C₃Se₈ in No. 2; HSEsol; computed band gap Eg 1.88 eV
C₁₀H₁₅N₃S₈ in No. 1; r²SCAN+D3(BJ) (remark: doubtful); electron effective mass m* 3.11 mₑ
NiPtFe₃Mn in No. 25, under 2.5 GPa; r²SCAN; net magnetic moment μ 2.26 μB/atom
Ni2AuAgPb4 in P2/m, on the lattice of Ni2AuAgSn4; BEEF-vdW; density of states N(E) averaged over approximately EF ± 0.2 eV 0.487 states/eV per atom
ordered BaTe₀.₅Se₀.₅ in No. 123; r²SCAN+rVV10; computed minimum direct band gap 1.240 eV
ordered Hf₂Fe₂AuRhAl₀.₅In₁.₅ in No. 42; PET-OMat-S (machine-learned potential); incompressibility 142 GPa
Al₄FeSc₂Ge₂ in No. 139; LDA; density of states N(E) averaged over approximately EF ± 0.2 eV 0.434 states/eV per atom
TiCu₂BaS₄ in No. 23, under 1.5 GPa; SCAN; orientationally averaged effective hole mass (harmonic average) 0.488 mₑ
ordered K₀.₅Rb₀.₅CdIrCl₆ in No. 5; LDA; computed band gap Eg 2.10 eV
SnCdTe₂ in No. 123, constrained to the PbSnTe₂ lattice; PET-OMat-S (machine-learned potential); polycrystalline shear modulus in the Voigt-Reuss-Hill approximation 16.22 GPa; E_Hill 39.86 GPa; elastic modulus C11 44.91 GPa; elastic modulus C12 14.99 GPa; elastic modulus C13 13.11 GPa; elastic modulus C33 48.24 GPa
VCoSr₃O₆ in No. 167; PBE+U; E_form -2.66 eV per atom
InNaAs in No. 2; PET-OMAD-S (machine-learned potential); mean atomic volume 24.7 Å3/atom
cadmium(II) selenide in No. 136, (100) plane strained biaxially by +4.5%; Stillinger-Weber (force field); elastic strain energy 29.81 meV per atom; average in-plane stress (tensile positive) 3.484 GPa
NbFeF₆ in No. 225, under 6 GPa; r²SCAN; mean atomic volume 15.1 Å3/atom [experiment: NbFeF6 (R-3) at ambient pressure: volume = 14.85 Å³/atom (diffraction)]
LaSc6InN8 in C2/m; PET-OMat-S+D3(BJ) (machine-learned potential); mean atomic volume 12.4 Å3/atom
Zn₂PbK₂S₄ in No. 12; PBEsol; electron effective mass m* 0.49 mₑ
SrNa₂Se₂ in No. 164; mTASK; computed band gap Eg 5.53 eV
C₃I₃N₃ in No. 167, under 3 GPa; rVV10; mean atomic volume 18.9 Å3/atom
nickel monoaluminide in No. 59; r²SCAN; density of states N(E) averaged over approximately EF ± 0.4 eV 0.439 states/eV per atom; total energy with respect to the CsCl structure type 69.39 meV per atom
ordered MgS₀.₆Se₀.₄ in No. 8; r²SCAN; mean atomic volume 24.0 Å3/atom
Ga₃CuNiPdY₃ in No. 174; PBEsol (remark: without LO-TO splitting); highest Γ-point phonon frequency 208 1/cm
Ba3GeAlSn2 in Imm2; r²SCAN; incompressibility 34 GPa
RbGeBiI₆ in No. 149; PBEsol; elastic modulus C33 6.31 GPa; elastic modulus C44 4.29 GPa; Poisson's ratio from the Hill-averaged bulk and shear moduli 0.333; longitudinal sound velocity vl (polycrystalline) 1.684 km s⁻¹; aggregate shear-wave velocity VS 0.843 km s⁻¹; θD from the mean sound velocity 78.63 K
Zn₄P in No. 221; PET-OMAD-S (machine-learned potential) (remark: without LO-TO splitting); highest Γ-point phonon frequency 391 1/cm
Hf4Mo3 in C2/m; r²SCAN; density of states N(E) averaged over approximately EF ± 0.2 eV 1.080 states/eV per atom
MnZrGe in No. 139, +0.75% [001] uniaxial strain; PBEsol; density of states N(E) averaged over approximately EF ± 0.2 eV 0.725 states/eV per atom; spin polarization around the Fermi energy 26.19 %; largest local magnetic moment (spin contribution) 1.938 μ_B; E_MAE (easy axis > 0) 0.111 meV per atom; magneto-crystalline anisotropy energy (MAE) per volume (positive values favour an easy axis) 1.120 MJ/m³; orbital magnetic moment of the most magnetic element 0.014 μ_B
Ag2PbSiO4 in I-4; HSE06; mean atomic volume 14.6 Å3/atom
GaInLa in No. 194; MN12-SX; computed band gap Eg 0.00 eV
LaAuZn2Si in Imm2, +2.4% uniaxial strain along [100]; PBEsol; mean atomic volume 19.1 Å3/atom
Hf3GeN in Cmcm, +0.8% biaxial strain in the (100) plane; r²SCAN; a-axis lattice constant 3.395 Å; lattice parameter b 11.12 Å; unit-cell edge length c 8.558 Å; ρ 12.79 g/cm³; average nearest-neighbor distance ⟨dNN⟩ 2.344 Å; minimum first-shell coordination distance d_min of N 2.225 Å
AuV in No. 123; SCAN; density of states N(E) averaged over approximately EF ± 0.2 eV 1.198 states/eV per atom; Fermi-surface average of vF 3.474 10⁵ m/s
Ag₃Mn in No. 221; SevenNet-l3i5 (machine-learned potential) (remark: not the ground state); incompressibility 102 GPa